Crystal  Symmetry  Case  Functional  Remark  Result  experimental value
MgCd2HgSeTe3  Cm  -  DFT (r2SCAN)  -  lowest optical phonon at the zone centre (negative if imaginary) 24.43 cm⁻¹  -
PbSnTe2  R3m  +2.4% [1-100] uniaxial strain  DFT (LDA)  without LO-TO splitting  top optical phonon 137 cm⁻¹  unstrained Pb0.5Sn0.5Te (alloy, cubic rocksalt, Fm-3m): highest zone-centre phonon 41.13 cm⁻¹ (300 K, inelastic neutron scattering)
CsTlTeSe4  Cm  -  DFT-PBEsol  -  shear modulus (Hill average) 8.64 GPa; Young's modulus (Hill average) 22.27 GPa; Poisson's ratio (Hill average) 0.288; longitudinal speed of sound in a polycrystal 2.215 km/s; transverse speed of sound in a polycrystal 1.208 km/s  -
Sc3Pb  P6_3/mmc  -  PET-OMat-S (machine-learned potential)  -  shear modulus (Hill average) 32.80 GPa; Young's modulus (Hill average) 82.54 GPa; elastic constant C11 96.13 GPa; elastic constant C12 40.22 GPa; elastic constant C13 34.41 GPa; elastic constant C33 101.3 GPa  -
Ga3AlAs2Sb2  R3m  +1% [1-100] uniaxial strain  Hartree-Fock  -  volume 27.1 Å³ per atom  -
LuAgS2  C2  -  hybrid DFT (HSE06)  -  computed smallest direct gap 3.365 eV  -
SrNi2Cd  R-3m  -  DFT-PBEsol  without LO-TO splitting  top optical phonon 244 cm⁻¹  -
Ba2Au2Sn  Immm  biaxial ε_∥ = +3%, (100) plane  mBEEF  -  density of states within about 0.2 eV of the Fermi level 0.314 states/eV per atom  -
hexagonal lithium phosphide  -  at 3 gigapascals  DFT-PBEsol  -  volume 13.7 Å³ per atom  Li3P (P63/mmc) at ambient pressure: volume 14.63 Å³/atom (167 K, diffraction)
Y3Ag4InTe8  C2/m  -  MACE-MPA-0 (machine-learned potential)  doubtful  lowest optical phonon at the zone centre (negative if imaginary) -35.67 cm⁻¹  -
Ta3MoSiP3  Amm2  -  PET-OMAD-S (machine-learned potential)  -  energy of formation -0.80 eV per atom  -
Bi2TlO4F  C2/m  -  B1WC  -  computed smallest direct gap 2.734 eV  -